Calculated properties

Crystal & Symmetry & Case & expt. & Theory & Remark & Result \\
\hline
Ti2Rh4SiGe & Cmmm & +1.5% biaxial strain in the (001) plane & - & r²SCAN & - & mean atomic volume 14.1 Å³ per atom \\
V$_5$Al & Cmmm, No. 65 & at 15 GPa & - & HISS & - & softest optical mode frequency at q = 0 (negative if unstable) 169.9 cm^-1 \\
NbAl & Cmcm & - & - & DFT-LDA & - & near-Fermi-level density of states (DOS, window half-width ≈ 0.2 eV) 0.336 states/eV per atom; average Fermi velocity 4.605 10⁵ m/s \\
YHBr$_2$ & P6$_3$/mmc, No. 194 & (0001) plane strained biaxially by -1.2% & - & HSE06+D3 & - & mean atomic volume 22.1 Å³ per atom \\
InSbF$_6$ & C2/m, No. 12 & under +1.5% shear between [100] and [010] & - & GGA-PBEsol & - & E(ε) − E(0) 0.170 meV/atom; shear stress 0.209 GPa \\
calcium zinc oxysulfide (CaZnOS) & P6$_3$mc, No. 186 & uniaxially strained by +1.5% along [11$\bar{2}$0] & - & DFT-LDA & - & mean atomic volume 16.5 Å³ per atom \\
cubic barium silicide & - & (111) plane strained biaxially by +2% & BaSi2 (orthorhombic, Pnma): highest zone-centre phonon 486 cm⁻¹ (film, Raman microscopy) & GGA-PBEsol & without LO-TO splitting & highest phonon wavenumber at q = 0 (without LO–TO splitting) 359 cm^-1 \\
AlTlSb$_2$ & I$\bar{4}$2d, No. 122 & - & - & r²SCAN & - & heat of formation -0.08 eV per atom \\